SrZrO₃ (No. 63), -2.25% biaxial strain in (001), no Poisson relaxation by CHGNet 0.3.0 (machine-learned potential) → strain energy 14.49 meV per atom, mean in-plane normal stress in the tension-positive convention -7.434 GPa
CaNS₃ (No. 148) by r2SCAN → theoretical bandgap 0.00 eV
CaMg₂AsBi (No. 156) by PBEsol → K0 45 GPa
GaGe₂SbS₅, atomically thin sheet, using the ScGe₂SbS₅ cell parameters by PBE (remark: doubtful) → E_vac − E_CBM 4.64 eV
layered hexagonal AlN (No. 194), +1.5% biaxial strain in (10-10), no Poisson relaxation by GW (G0W0@PBE) → theoretical Eg^dir 4.439 eV; vs measured: AlN (F-43m): smallest direct gap 5.93 eV (film, spectroscopic ellipsometry)
HfMoCN (R3m), on the lattice of TiMoCN by PW91 → electronic density of states near the Fermi level (within about 0.2 eV) 0.329 states/eV per atom, average vF 5.999 10⁵ m/s
GaTaAs₂Br₂ (No. 6), at 1 GPa by TASK → theoretical bandgap 0.67 eV
Sr₂RuSnO₆ (No. 87) by SevenNet-0 (machine-learned potential) → lowest optical phonon frequency at Γ (imaginary shown as negative) -81.20 cm^-1
TiWN (No. 157), (0001)-plane biaxial strain: -2.4% by PET-MAD-S 1.6 (machine-learned potential) → average volume per atom 11.8 Å³/atom
Ti4CrMoN6 (C2/m), +1.2% uniaxial strain along [100] by PBEsol → unit cell dimension a 5.205 angstrom, unit-cell parameter b 8.881 angstrom, c-axis length 5.122 angstrom, volumetric mass density 6.312 g/cc, mean nearest-neighbour (NN) spacing 2.072 angstrom, shortest Mo nearest-neighbour distance 2.142 angstrom
MoS2, sheet, on the lattice of MoSe2 by LDA → lowest optical phonon frequency at Γ (imaginary shown as negative) 276.7 cm^-1
Ge₂SeTe (No. 31), shear strain of +2.25% between the [001] and [010] directions by r2SCAN+rVV10 (remark: doubtful: two programs disagree under rev-vdW-DF2) → shortest Se nearest-neighbour distance 2.539 angstrom